Simulation summary

compound & symmetry & expt. & functional & volume [Å³ per atom] \\
\hline
Rb3CeHo3Se8 & R-3m & - & r²SCAN+rVV10 & 31.7 \\
Br4 I1 & P1, no. 1 & - & r²SCAN+rVV10 & 35.5 \\
Hf1 Sn1 Ti2 & Cmcm, no. 63 & - & r²SCAN & 19.8 \\
ordered In$_{0.125}$Ga$_{0.75}$Al$_{0.125}$ & Amm2, no. 38 & - & r²SCAN & 19.0 \\
C8H8N4O2 & P-1 & volume = 9.27 Å³/atom (295 K, diffraction) & r²SCAN+rVV10 & 8.7 \\
Al1 Au1 C2 Sc4 & P$\bar{6}$m2, no. 187 & - & r²SCAN & 17.2 \\
Li3MnZr2Se6 & C2/m & - & r²SCAN & 20.4 \\
B1 Zr2 & Cmcm, no. 63 & - & r²SCAN & 16.9 \\
Co6 F11 O1 & Amm2, no. 38 & - & r²SCAN+U & 11.5 \\
Ga1 In2 Se8 Tl5 & P$\bar{4}$2m, no. 111 & - & r²SCAN+rVV10 & 27.5 \\
SrPt2In7 & I4/mmm & - & r²SCAN & 24.6 \\
Ga2 Hf1 Mn1 & P4/mmm, no. 123 & - & r²SCAN & 16.4 \\